Simulation summary

We ran r2SCAN on zirconium titanate (ZrTiO4) (space group Pc) (remark: without LO-TO splitting) and found that its highest zone-center phonon is 781 cm-1. Experimentally, ZrTiO4 (zirconium titanate, Zr/Ti disordered, Pbcn) has a highest zone-centre phonon of 790 cm⁻¹ (powder, Raman spectroscopy).
We ran r2SCAN on BiCu2SbSe4 (space group Pmn21) (remark: without LO-TO splitting) and found that its highest zone-center phonon is 213 cm-1.
When BaNdGaO4 (space group P212121) is calculated with r2SCAN (remark: without LO-TO splitting), the highest zone-center phonon is 705 cm-1.
We ran r2SCAN on KNO (space group C2/c) (remark: without LO-TO splitting) and found that its highest zone-center phonon is 1343 cm-1.
When Y2Ti3MoO12 (space group P-1) is calculated with r2SCAN (remark: without LO-TO splitting), the highest zone-center phonon is 907 cm-1.
We ran r2SCAN+rVV10 on rubidium hexafluorozirconate (Rb2ZrF6) (space group P-3m1) (remark: without LO-TO splitting) and found that its highest zone-center phonon is 582 cm-1.
When YPaO4 (space group I41/amd) is calculated with r2SCAN (remark: without LO-TO splitting), the highest zone-center phonon is 664 cm-1.
We ran r2SCAN on CaMgN2H2 (space group P3m1) (remark: without LO-TO splitting) and found that its highest zone-center phonon is 3423 cm-1.